Computed values

When NbMoS2Se2 (P-6m2) is calculated with rev-vdW-DF2, the density of states within about 0.2 eV of the Fermi level is 0.514 states/eV per atom. We ran DFT-HSE06 on WAsBr (#186) and found that its calculated band gap is 1.08 eV. We ran GW (G0W0 from PBE) on rhombohedral potassium niobate (#160) (+1.6% biaxial strain in the (0001) plane, other dimensions held) and found that its calculated band gap is 4.12 eV. We ran LAK on TaNb<sub>2</sub>ZrN<sub>4</sub> (#160) and found that its calculated band gap is 0.00 eV. We ran DFT-PBE on zinc-blende gallium arsenide (-1.2% biaxial strain in the (110) plane) and found that its density is 5.150 g/cm³, its mean distance to the nearest neighbour is 2.467 Å, its shortest distance from As to its first shell of neighbours is 2.467 Å, its longest distance from As to its first shell of neighbours is 2.482 Å and its strain normal to the (110) plane is 0.652 %. In experiments on unstrained GaAs (F-43m), the density is 5.3169 g/cm³ (single crystal, 298 K). We ran PET-MAD-S 1.6 (machine-learned potential) on Ta<sub>3</sub>AlC<sub>2</sub> MAX phase (+2% uniaxial strain along [1-100]) and found that its volume is 13.2 Å³ per atom. Measurements on unstrained Ta3AlC2 (P63/mmc) find a volume of 13.32 Å³/atom (293 K, diffraction). We ran DFT (LDA) on Sn<sub>3</sub>ZnO<sub>4</sub> (#99) and found that its volume is 16.3 Å³ per atom. We ran DFT-r2SCAN on Ga2Al4N3Sb3 (P3m1) (remark: doubtful: it includes the strain energy of another functional's geometry) and found that its formation energy is -0.37 eV per atom. We ran CHGNet 0.3.0 (machine-learned potential) on Mg2Pb (Fm-3m) (on the lattice of Mg2Sn) and found that its longitudinal speed of sound in a polycrystal is 2.631 km/s, its transverse speed of sound in a polycrystal is 0.598 km/s and its elastic Debye temperature is 68.38 K. Experiment gives unstrained Mg2Pb (Fm-3m) a Debye temperature of 244 K. We ran DFT-PBEsol on Cu<sub>2</sub>VN<sub>2</sub>Br (#187) and found that its density of states within about 0.2 eV of the Fermi level is 0.713 states/eV per atom, its spin polarisation near the Fermi level is -6.33 % and its largest spin moment on one atom is 0.435 μB. We ran PW91 on ordered Sc<sub>0.875</sub>In<sub>0.125</sub>N (#65) (remark: doubtful: the gap is so narrow that the bands may be inverted) and found that its electron effective mass is 0.22 electron masses. When Hf<sub>3</sub>SnO<sub>8</sub> (#221) is calculated with DFT-r2SCAN, the density is 10.10 g/cm³, the mean distance to the nearest neighbour is 2.185 Å, the lattice constant a is 5.048 Å and the mean distance from the Sn site to its 8 nearest neighbours is 2.190 Å.